{"compound": "GaBSbAs", "space_group": "#25", "method": "WC", "density of states N(E) averaged over approximately EF ± 0.2 eV [states/eV per atom]": 0.049}
{"compound": "Sc6Al2O", "space_group": "#225", "method": "vdW-DF2", "formation energy [eV per atom]": -0.96}
{"compound": "Cu4Sn", "space_group": "R-3m", "method": "LDA", "density of states N(E) averaged over approximately EF ± 0.2 eV [states/eV per atom]": 0.281}
{"compound": "Zn2V3MnO8", "space_group": "R-3m", "system": "+1.5% biaxial strain in the (0001) plane", "method": "HSE06", "maximum local spin moment [Bohr magnetons]": 4.040}
{"compound": "Ac2HfN2O2", "space_group": "I4/mmm", "method": "revTPSS", "effective mass of electrons [m0]": 0.46}
{"compound": "Mg3Zn3Se5Te", "space_group": "P3m1", "method": "SevenNet-0 (machine-learned potential)", "arithmetic mean of the Voigt and Reuss shear moduli [GPa]": 17.30, "isotropic Young's modulus in the Voigt–Reuss–Hill (VRH) scheme [GPa]": 46.24, "single-crystal elastic constant C11 [GPa]": 71.25, "single-crystal elastic constant C12 [GPa]": 38.08, "single-crystal elastic constant C13 [GPa]": 31.01, "single-crystal elastic constant C33 [GPa]": 82.37}
{"compound": "ordered Ba0.5Ca0.5TiO3", "space_group": "#25", "method": "PBEsol", "remark": "without LO-TO splitting", "highest-frequency Γ mode without LO–TO splitting [cm⁻¹]": 790}
{"compound": "CoRuAs2", "space_group": "#11", "method": "PET-OMat-S (machine-learned potential)", "mean atomic volume [Å3/atom]": 14.6}
{"compound": "SnC2O4", "space_group": "#15", "system": "-1.5% (001) biaxial strain, out-of-plane dimension fixed", "method": "HSE06", "computed E_gap [eV]": 3.68}
{"compound": "Mo2Cu3Ni3", "space_group": "#187", "method": "PBEsol", "formation energy [eV per atom]": 0.19}
{"compound": "COS", "space_group": "#160", "method": "HSE06+D3(BJ)", "formation energy [eV per atom]": -0.54}
{"compound": "Ti2V2CN3", "space_group": "Cmmm", "method": "PBEsol", "mean atomic volume [Å3/atom]": 9.0}
{"compound": "FePd8Cu2", "space_group": "#12", "system": "(001) biaxial strain, ε = +2%", "method": "HSE06", "density of states N(E) averaged over approximately EF ± 0.4 eV [states/eV per atom]": 0.395, "spin polarization near EF [%]": -47.91, "maximum local spin moment [Bohr magnetons]": 3.875}
{"compound": "Zn5CdSiO8", "space_group": "#71", "method": "HSE06", "computed minimum direct band gap [eV]": 2.432, "optical transition energy (median) [eV]": 10.62}
{"compound": "C18H4F4N4S4", "space_group": "#2", "measured": "volume = 12.15 Å³/atom (93 K, diffraction)", "method": "rVV10", "mean atomic volume [Å3/atom]": 12.0}
{"compound": "Ru6CoNi3", "space_group": "#99", "system": "(001) biaxial strain, ε = -3.6%", "method": "PBEsol", "total magnetic moment per atom [Bohr magnetons per atom]": 0.09}